r²SCAN gives ordered In1.5Al0.5NAs (Pm) a D_calc of 5.139 g/cc, an average nearest-neighbour interatomic distance of 2.174 Å, a cell parameter a of 6.317 Å, a cell length b of 3.781 Å, a cell parameter along the c axis of 7.529 Å and a β angle of the conventional unit cell of 99.21 deg.

HSE gives GaIn6Sb7 (R3) an effective mass of electrons of 0.02 m_e.

r²SCAN gives ZnCu4Ge (P-1) a mean density of states in a window of roughly ±0.2 eV centred on E_F of 0.254 states/eV per atom.

r²SCAN predicts that Rh2B (Pnnm) (at 4 GPa) has a mean density of states in a window of roughly ±0.2 eV centred on E_F of 0.803 states/eV per atom.

HSE12s gives Mg3Sr2BaO6 (C2) (+4.5% shear strain between [100] and [010]) a computed lowest direct bandgap of 5.044 eV and a m_h* (harmonic average over directions) of 2.833 m_e.

GGA-PBEsol gives SrN6 (Fddd) a computed energy gap of 3.61 eV.

GGA-PBEsol predicts that PtCu (Pmmn) has a θ_D from the mean sound velocity of 259.7 K. Experimentally, PtCu (R-3m) has a Debye temperature of 314 K (from the low-temperature heat capacity, on a sample with 50.44 at.% Pt).

PBEsol+SOC gives CoSr2Ge (R3m) (-1% uniaxial strain along [0001]) a computed energy gap of 0.00 eV.

SevenNet-0 (machine-learned potential) predicts that BeMg3Te4 (P-4m2) has a lowest zone-centre optic mode frequency (negative when imaginary) of 45.39 cm-1.

DFT-LDA gives Co3MnY2 (R-3m) a magnetic moment per atom of 0.38 Bohr magnetons per atom.

TM gives MoTi3Si2 (Fmm2) (remark: doubtful: it includes the strain energy of another functional's geometry) a formation energy from the elements of -0.75 eV/atom.

PET-MAD-S 1.6 (machine-learned potential) predicts that Ti6RhCu (I4/mmm) has a formation energy from the elements of -0.27 eV/atom.

HSE gives InN (P42/mnm) (-0.5% biaxial strain in the (001) plane) a computed energy gap of 0.87 eV. In experiments on unstrained InN (P63mc), the band gap is 0.7 eV (300 K, direct).

PBEsol+SOC predicts that PtRu2Ti (P4/mmm) has a mean density of states in a window of roughly ±0.2 eV centred on E_F of 1.032 states/eV per atom.

HSE predicts that Cs2La2SSe3 (P3m1) has a formation energy from the elements of -2.03 eV/atom.

GGA-PBEsol gives Zn8SeTe7 (Pmm2) a m_h* (harmonic average over directions) of 0.210 m_e.